orthorhombic AlB₃P₂Sb₂ (No. 35) | r2SCAN meta-GGA (remark: without LO-TO splitting) | highest zone-center phonon frequency 632 cm⁻¹
tetragonal nickel monoselenide (NiSe) (No. 131) | r2SCAN meta-GGA | volume 18.5 Å³ per atom [lab value: NiSe (P63/mmc): volume 15.51 Å³/atom (diffraction)]
BeLiVO4 (I-4) | SevenNet-l3i5 (machine-learned potential) (remark: without LO-TO splitting) | highest zone-center phonon frequency 823 cm⁻¹
tetragonal ZnCoRhNb (No. 119), under 20 GPa | HSE06 hybrid DFT | computed band gap 0.00 eV
Ru2Ni2GeSi (P4mm) | LAK | density of states within about 0.2 eV of the Fermi level 0.337 states/eV per atom | spin polarisation near the Fermi level -50.66 % | largest spin moment on one atom 1.329 μB
rhombohedral Ga₅In₃P₂As₆ (No. 160), under 1 GPa | r2SCANh+SOC | volume 23.7 Å³ per atom
Zn2GeSiAs4 (I-4) | PET-OMAD-S+D3(BJ) (machine-learned potential) | shear modulus (Hill average) 40.69 GPa | Young's modulus (Hill average) 103.2 GPa | elastic constant C11 110.0 GPa | elastic constant C12 57.18 GPa | elastic constant C13 56.04 GPa | elastic constant C33 108.1 GPa
hexagonal CdZn₃La₂ (No. 187) | HSE06 hybrid DFT | transverse speed of sound in a polycrystal 1.829 km/s | elastic Debye temperature 210.1 K
kesterite Cu2ZnSnSe4 (I-4), -3% uniaxial strain along [001] | GGA-PBEsol | volume 22.5 Å³ per atom [lab value: unstrained Cu2ZnSnSe4 (I-42m): volume 22.93 Å³/atom (diffraction)]
orthorhombic Zn₄SSe₂Te (No. 38) | HSE06 hybrid DFT | computed smallest direct gap 1.672 eV
NaNO3 (R-3c), on the lattice of AgNO3 | TASK | computed band gap 4.28 eV
C14 ZrAl2 (P63/mmc) | r2SCAN meta-GGA | volume 17.6 Å³ per atom
trigonal Sc₆O (No. 162) | HSE06 hybrid DFT | density of states within about 0.2 eV of the Fermi level 1.073 states/eV per atom
tetragonal Zn₃Pt (No. 123) | HSE06 hybrid DFT | formation energy -0.34 eV per atom
Sn3Ge8Pb (P3m1) | GGA-PBEsol | volume 27.1 Å³ per atom
Ca3AlGa2Si2NbO14 (C2) | AM05 | computed smallest direct gap 3.846 eV
Mg3HgZn4Te8 (P3m1) | r2SCAN+rVV10 | computed band gap 1.04 eV
orthorhombic Mg₂BaSe₂S (No. 44) | rMS-RPBEl | computed band gap 2.21 eV
tetragonal Zn₂CuMg (No. 139) | BEEF-vdW | computed band gap 0.00 eV
Zr6Ti4MgAg (I4/mmm) | optB86b-vdW (remark: doubtful: it includes the strain energy of another functional's geometry) | formation energy 0.00 eV per atom
tetragonal SnBaN₂ (No. 122) | PET-OMAD-S (machine-learned potential) | elastic constant C44 36.99 GPa | Poisson's ratio (Hill average) 0.342 | longitudinal speed of sound in a polycrystal 4.350 km/s | transverse speed of sound in a polycrystal 2.131 km/s | elastic Debye temperature 270.4 K
rhombohedral Zn₂RbBO₃Cl₂ (No. 155), under 6 GPa | GGA-PBEsol | volume 17.3 Å³ per atom
tetragonal HgRu₃SiGe (No. 139) | HSE06 hybrid DFT (remark: without LO-TO splitting) | highest zone-center phonon frequency 353 cm⁻¹
tetragonal CdCuAgSiSe₄ (No. 82), +2.4% [110] uniaxial strain | GGA-PBEsol | computed smallest direct gap 0.159 eV
orthorhombic Hg₂MgS₃ (No. 71) | GGA-PBEsol | elastic Debye temperature 218.0 K
tetragonal NiCaGeSi₂ (No. 107) | PET-OMat-S (machine-learned potential) | formation energy -0.46 eV per atom
Mg2ZnO3 (P4/nmm), -1.5% uniaxial strain along [100] | AM05 | volume 9.5 Å³ per atom
trigonal Ti₂ZrTe₆ (No. 162) | rVV10 | density of states within about 0.2 eV of the Fermi level 0.494 states/eV per atom | shear modulus (Hill average) 18.90 GPa | Young's modulus (Hill average) 47.60 GPa | elastic constant C11 72.11 GPa | elastic constant C12 20.58 GPa | elastic constant C13 17.74 GPa
monoclinic Co₂Ca₂CSi (No. 12) | HSE06 hybrid DFT | density of states within about 0.4 eV of the Fermi level 0.256 states/eV per atom
Ca2Rh6GaSnGe2 (P-6m2) | optB88-vdW | density of states within about 0.4 eV of the Fermi level 0.499 states/eV per atom
orthorhombic Ga₃Ir₃TiHf₂Mg₃ (No. 44), +1.2% (001) biaxial strain | r2SCAN meta-GGA | computed smallest direct gap 1.363 eV
BaCuSnGe2 (I4mm) | GGA-PBEsol | density of states within about 0.4 eV of the Fermi level 0.294 states/eV per atom | highest zone-centre vibration of the computed cell 182.0 cm⁻¹ | energy of mixing from BaCuSn3 and BaCuGe3 in the I4mm structure 22.81 meV/atom